Computed values

BeSeO4 [I-4], fixed BeSO4 cell | PBEsol | ε_s: 5.1
Sc3AlO6 [R3] | PBE | ε_s: 19.2
BaLaGaO4 [I4mm], [001] axis strained uniaxially by +3% | PBE | ε_s: 35.9
CdZn2Te3 [P3m1], [1-100] axis strained uniaxially by +1% | PBE (remark: doubtful) | ε_s: 12.6
cadmium dolomite (MgCdC2O6), [1-100], [0001] shear strain component = +5.4% | PBE | ε_s: 8.6
rhombohedral BiI3 [R-3] | PBE+D3(BJ) | ε_s: 13.3; vs measured: static permittivity 8.6 (along c)
zinc-blende GaN, +3% (001) biaxial strain | PBEsol | ε_s: 11.1; vs measured: unstrained GaN (zincblende, F-43m): static permittivity 9.3
CaMg2As2 [P-3m1], +0.8% biaxial strain in the (0001) plane | PBEsol | ε_s: 16.0
Ga3P2As [P3m1] | PBEsol (remark: doubtful) | ε_s: 13.7
Sr2BiTaO6 [R-3], +1% (0001) biaxial strain | PBEsol | ε_s: 115.6
B1 MgSe | PBEsol | ε_s: 17.2
MgZnO2 [R-3m], -2.4% (0001) biaxial strain | PBE | ε_s: 15.7
B3 BeS, [001] axis strained uniaxially by -1% | PBE | ε_s: 7.3
YSc2InN4 [I-4m2], -0.75% (001) biaxial strain | r²SCAN (remark: doubtful) | ε_s: 58.0
Sc2Si2O7 [P21/m] | PBEsol | ε_s: 13.6
GeHf2O6 [C222], (100) plane strained biaxially by +1.5%, remaining dimensions unchanged | PBE | ε_s: 4.9
Sc2O3 [R-3c] | PBEsol | ε_s: 20.4; vs measured: Sc2O3 (phase not stated): static permittivity 14 (single crystal, 298 K, 50 Hz to 50 kHz)
cotunnite-type SrH2 [Pnma], (001) plane strained biaxially by -3.6%, remaining dimensions unchanged | PBE | ε_s: 9.4
wurtzite AlN [P63mc], [0001], [1-100] shear strain component = +3.6% | RPBE+D4 | ε_s: 8.4; vs measured: unstrained AlN (hexagonal, P63mc): static permittivity 8.5
GaAlB2N4 [Amm2], [100] axis strained uniaxially by -1% | PBEsol | ε_s: 10.3
HgZn3S2Se2 [P3m1] | PBEsol (remark: doubtful) | ε_s: 12.1
B1 SrSe, [001] axis strained uniaxially by +1.2% | PBEsol | ε_s: 11.7; vs measured: unstrained SrSe (Fm-3m): static permittivity 8.5
BaNCOCl [P21/m] | PBE | ε_s: 8.5
zinc-blende AlP [F-43m], at 3 GPa | r2SCAN+D3(BJ) | ε_s: 9.3; vs measured: AlP (zincblende, F-43m) at ambient pressure: static permittivity 9.8 (298 K)
KCl [Fm-3m], fixed RbCl cell | LDA | ε_s: 6.7; vs measured: unstrained KCl (NaCl type, Fm-3m): static permittivity 4.85 (infrared reflectivity oscillator fit)
antifluorite Li2S [Fm-3m] | LDA | ε_s: 7.1
AlInN2 [P3m1], fixed AlGaN2 cell | PBEsol | ε_s: 8.8
tetragonal BiOI [P4/nmm] | PBE+D3(BJ) | ε_s: 43.6
tetragonal GeO2, +2% (100) biaxial strain | PBE (remark: doubtful) | ε_s: 16.2; vs measured: unstrained GeO2 (P42/mnm): static permittivity 14.5 (single crystal, in the basal plane, infrared reflectance)
Al2PAs [P3m1], [1-100], [0001] shear strain component = +2.4% | PBEsol | ε_s: 11.1
rock-salt TlBr [Fm-3m] | PBE | ε_s: 22.4; vs measured: TlBr (Pm-3m): static permittivity 30.3 (298 K, 1 kHz to 10 MHz)
TlI [F-43m] | PBE | ε_s: 6.5; vs measured: TlI (Cmcm): static permittivity 20.4